Calculated properties

Compound; Symmetry; System; measured; Functional; Remark; Theoretical Eg [eV]
RbGaF4; I-4m2; (100) surface, 14.8 Å film; -; HSE06@PBE; -; 7.1
LiBiSeTe; Pmn21; (100) surface plane, 6.7 Å thick; -; HSE06@PBE; -; 1.1
tungstenite (WS2); P63/mmc; two-dimensional (2D) nanosheet, 3L; WS2 (P63/mmc): optical gap = 2.1 eV (monolayer); HSE06@PBE; -; 1.7
WAs; P63mc; (10-10) surface plane, 5.2 Å thick; -; revPBE; -; 0.0
Sb2ScFeO6; R3m; -; -; DFT-HSE06; not the ground state; 3.6
galena (PbS); Fm-3m; (110) surface, 16.7 Å film; bulk PbS (cubic, Fm-3m): band gap = 0.41 eV (298 K); GLLB-SC; -; 1.8
GeSiO4; Cc; (010) surface plane, 8.9 Å thick; -; HSE06@PBE; -; 3.2
CuBiOTe; P4/nmm; (100) surface plane, 4.0 Å thick; bulk CuBiOTe (P4/nmm): band gap = 0.4 eV (approximate value); DFT-r2SCAN; doubtful: so small a gap may close between the k-points; 0.1
TiNi2Al3; P-3m1; (10-10) surface plane, 9.7 Å thick; -; DFT-PBE; -; 0.0
SnGeSe4; P2/m; two-dimensional (2D) nanosheet, 1-layer-thick film; -; rev-vdW-DF2; -; 0.2
In5P3As2; Imm2; -; In5P3As2 (alloy, F-43m): band gap = 0.93 eV (film, 4 K, photoluminescence); DFT-PBE; -; 0.0
BiSbSeTe2; Cm; (010) surface, 6.4 Å film; -; DFT-PBEsol; -; 0.0
1T-SnSSe; -; two-dimensional (2D) nanosheet, 1-layer-thick film; SnSSe (alloy, P-3m1): band gap = 1.59 eV (nanostructure, diffuse reflectance); DFT (LDA); -; 0.8
ilmenite-type ZnTiO3; -; -; band gap = 3.1 eV; DFT-r2SCAN; -; 3.5
WMoTe4; Pmma; two-dimensional (2D) nanosheet, 3L; -; rVV10; -; 0.9
MgZnO2; P3m1; (11-20) surface plane, 9.8 Å thick; Mg0.5Zn0.5O (alloy): band gap = 4.5 eV (film); DFT-HSE06; -; 3.8
Ni3Al4; C2/m; -; -; DFT-PBEsol; -; 0.0
La3BiSc2Al2O12; P-4; -; -; PW91; -; 3.0
Cd2STe; Pmn21; -; -; HSE06@PBE; -; 1.0
SrCaTiMnO6; Pmmm; -; -; LDA+U; doubtful: the gap is so narrow that the bands may be crossed or inverted; 0.1
HfZr2SnS8; Cm; -; -; PBE+D3(BJ); -; 0.5
Rh; Fm-3m; -; band gap = 0 eV (a metal, no gap); DFT-PBEsol; -; 0.0
Nb2SnPtS8; -; two-dimensional (2D) nanosheet; -; DFT-PBE; -; 0.0
NbNO; C2/m; -; NbNO (P21/c): optical gap = 2.1 eV (at an unstated temperature, on a film); HSE06@PBE; -; 3.0
ZrSi2N4; P21/m; -; -; DFT (LDA); -; 1.8
wurtzite ZnSe; -; -; band gap = 2.87 eV (at 15 K, by transmission spectroscopy, on a single crystal); GLLB-SC; -; 2.3
MgGeO3; C2/m; (001) surface plane, 17.8 Å thick; bulk MgGeO3 (Pbca): optical gap = 5.68 eV (polycrystal, 295 K, diffuse reflectance); DFT (LDA); -; 2.4
Pb2SSe; P4/mmm; (110) surface plane, 12.0 Å thick; bulk PbS0.5Se0.5 (alloy, Fm-3m): band gap = 0.33 eV (300 K); SCAN; -; 1.2
LiAg2Zn; Fm-3m; -; -; DFT-PBE; -; 0.0
3R-MoS2; R3m; -; -; non-SCC DFTB+LJ (tight binding); -; 1.6
GaAl2P3; P3m1; (11-20) surface plane, 7.7 Å thick; -; DFT-r2SCAN; -; 1.7
La3Y; P63/mmc; (0001) surface, 6.0 Å film; bulk La3Y (hexagonal): band gap = 0 eV (a metal, no gap); DFT-PBE; -; 0.0